HfVPd2Si4 [P4/mmm, no. 123] by r2SCAN meta-GGA → min. optical phonon freq. at Γ (imag. as negative) 54.99 1/cm
Ti$_{2}$Se [P6$_{3}$/mmc, hexagonal] by HISS+SOC → min. optical phonon freq. at Γ (imag. as negative) 111.4 1/cm
Al$_{2}$BiSbO$_{8}$ [Cmmm, orthorhombic] by DFT (PBEsol) → min. optical phonon freq. at Γ (imag. as negative) 99.58 1/cm
chalcopyrite ZnGeN$_{2}$ by DFT (PBEsol) → min. optical phonon freq. at Γ (imag. as negative) 165.6 1/cm, relative permittivity ε$_{r}$ (electronic contribution, averaged over directions) 6.136, directionally averaged long-wavelength refractive index 2.477 [expt.: ZnGeN2 (alloy, P63mc): refractive index = 2.35 (film, at 632.8 nm, rutile prism coupling)]
Cs$_{4}$BeP$_{2}$ [R-3m, rhombohedral] by BEEF-vdW → min. optical phonon freq. at Γ (imag. as negative) 37.58 1/cm
Sc2GeC [P63/mmc] by DFT (PBEsol) → min. optical phonon freq. at Γ (imag. as negative) 84.10 1/cm
CsScCdCl$_{6}$ [P312, trigonal] by DFT (PBEsol) → min. optical phonon freq. at Γ (imag. as negative) 41.97 1/cm, relative permittivity ε$_{r}$ (electronic contribution, averaged over directions) 2.853, directionally averaged long-wavelength refractive index 1.689, n$_{e}$ − n$_{o}$ -0.127
MgRuCuSi [F-43m] by SevenNet-0 (machine-learned potential) → min. optical phonon freq. at Γ (imag. as negative) 116.1 1/cm
Be3Zn2Te5 [R3m] by DFT (PBEsol) → min. optical phonon freq. at Γ (imag. as negative) 34.59 1/cm, relative permittivity ε$_{r}$ (electronic contribution, averaged over directions) 8.072, directionally averaged long-wavelength refractive index 2.841, n$_{e}$ − n$_{o}$ 0.016
PtAu2Zn3 [P4/mmm] by SG4 → min. optical phonon freq. at Γ (imag. as negative) 52.54 1/cm
MgGa2SiAs4 [I-42m] by r2SCAN meta-GGA → min. optical phonon freq. at Γ (imag. as negative) 83.10 1/cm
In$_{2}$Se [P-3m1, trigonal], -1.5% biaxial strain parallel to (11-20) by DFT (PBEsol) → min. optical phonon freq. at Γ (imag. as negative) 88.06 1/cm
Hf$_{3}$TaO [Pm-3m, cubic] by DFT-LDA → min. optical phonon freq. at Γ (imag. as negative) 118.6 1/cm
RbSnH [Ama2] by r2SCAN meta-GGA → min. optical phonon freq. at Γ (imag. as negative) 39.15 1/cm
VZn5 [Cmmm] by PET-OMat-S (machine-learned potential) → min. optical phonon freq. at Γ (imag. as negative) 117.0 1/cm
ZrIrCu [Cmcm, orthorhombic], at p = 20 GPa by DFT (PBEsol) → min. optical phonon freq. at Γ (imag. as negative) 96.27 1/cm